First-principles data

The (10-10) surface of ZrNiGa in P-62m (17.7 Å film) was studied in hybrid DFT (HSE06), where its mean density of states in a window of roughly ±0.2 eV centred on EF equals 0.375 states/eV per atom.
diniobium carbide (Nb2C) in P-3m1, No. 164 was studied in HISS, where its mean density of states in a window of roughly ±0.4 eV centred on EF equals 0.223 states/eV per atom.
Within hybrid DFT (HSE06), Sc6As2PSb3 in C2/m is found to have a formation energy of -1.37 eV atom⁻¹.
TaZrSeTe3 in P3m1, No. 156 was studied in rMS-RPBEl, where its mean density of states in a window of roughly ±0.4 eV centred on EF equals 0.425 states/eV per atom.
Within r²SCAN+D3(BJ)-ATM, In4Ir2Y3 in P-6, No. 174 is found to have a formation energy of -0.79 eV atom⁻¹.
Within HSE06+D3(BJ), VZrHfTeSe5 in P1, No. 1 is found to have a mean density of states in a window of roughly ±0.4 eV centred on EF of 0.252 states/eV per atom, a spin polarization ratio near the Fermi energy of 39.98 % and a largest on-site spin moment of 1.753 μB.
the Pb3Se2Te (11-20) surface in P-3m1, No. 164 (6.6 Å thin film) was studied in hybrid DFT (HSE06), where its valence band maximum below the vacuum level equals 4.59 eV.
Within DFT (LDA), L12 Ir3Ta is found to have a mean density of states in a window of roughly ±0.4 eV centred on EF of 0.439 states/eV per atom.
Within PBEsol+D3(BJ), the BiGa2SbO8 (100) surface in Cmmm, No. 65 (9.7 Å thin film) is found to have a work function φ of 7.09 eV.
MgLu2TiO6 in P21/c was studied in r²SCAN+rVV10, where its hole conductivity effective mass (directional harmonic mean) equals 1.353 m0.
Within DFT (r2SCAN), the (110) surface of Mg3AuZn2 in P4/mmm (7.0 Å film) (remark: doubtful) is found to have a mean density of states in a window of roughly ±0.2 eV centred on EF of 0.387 states/eV per atom.
V_Pd^{0} in CdPd in P4/mmm, No. 123 (32-atom supercell, Pd-rich conditions) was studied in DFT (PBEsol), where its defect formation energy equals 1.26 eV.
A sheet of VP2S6 in R3, No. 146 (thickness 1 layer) was studied in DFT (LDA), where its net spin moment equals 0.11 μB/atom.
Within DFT (r2SCAN), L12 Ir3Ti in Pm-3m, No. 221 is found to have a formation energy of -0.78 eV atom⁻¹.
O_i^{0} in ZnZr2ScN in P4/mmm, No. 123 (30-atom host supercell, chemical potentials taken from the elemental phases) was studied in hybrid DFT (HSE06) (remark: doubtful: it includes the strain energy of another functional's geometry), where its defect formation energy equals -3.95 eV.
V_Sb^{0} in BiPt2Sb in P-6m2, No. 187 (32-atom supercell) was studied in r²SCAN+SOC, where its mean density of states in a window of roughly ±0.4 eV centred on EF equals 0.479 states/eV per atom.
Experimentally, undoped GaN (2H, P63mc) has a band gap of 3.4 eV. Sb_Ga in hexagonal gallium nitride (substituted fraction x = 1/18) was studied in HISS, where its theoretical largest spacing between adjacent energy levels near the Fermi level equals 2.772 eV and its theoretical HOMO-LUMO gap equals 2.772 eV.
V_Pt^{0} (next to 1 Pt and 7 Sn) in Sn4Pt3 in R-3m, No. 166 (28-atom supercell) was studied in DFT (r2SCAN), where its average outward movement of the atoms coordinating the defect site equals -0.072 angstrom and its maximum atomic displacement in the host lattice equals 0.160 angstrom.
the Sn5PbTe6 (010) surface in C2/m, No. 12 (20.1 Å thin film) was studied in SCAN (remark: doubtful: it includes the strain energy of another functional's geometry), where its E_surf equals 0.31 J m-2.
In the lab, IrAsTe (pyrite-type derivative) shows a density of 11.19 g/cm³ (298 K, X-ray density). IrAsTe in P213, No. 198 was studied in hybrid DFT (HSE06), where its cell parameter a equals 6.168 angstrom, its ρ_calc equals 11.18 g/cc, its average nearest-neighbor distance ⟨dNN⟩ equals 2.536 angstrom and its separation of the closest pair of atoms equals 2.505 angstrom.
Within r²SCAN+D4, a sheet of In2Po5 in C2/m (2 layers) is found to have a valence band maximum below the vacuum level of 4.75 eV.
In the lab, HoH3O3 (P63/m) shows a net moment of 1.09 μB/atom (along c, by magnetisation measurements, on a single crystal). Within hybrid DFT (HSE06), HoH3O3 in P63/m, No. 176 is found to have a net spin moment of 0.57 μB/atom.
In experiments on V2O5 (Pmmn), the electron affinity is 6.46 eV. Within r²SCAN+D3(BJ), a sheet of V2O5 in C2/m (1 layer) is found to have an electron affinity of 6.73 eV.
Fe_Pt in Pt4Ru5 in I4/mmm, No. 139 (substituted fraction x = 1/12) was studied in DFT (r2SCAN), where its mean density of states in a window of roughly ±0.4 eV centred on EF equals 0.903 states/eV per atom, its spin polarization ratio near the Fermi energy equals 0.39 %, its net magnetic moment of the simulation cell (spin only) equals 1.555 μB and its largest on-site spin moment equals 3.162 μB.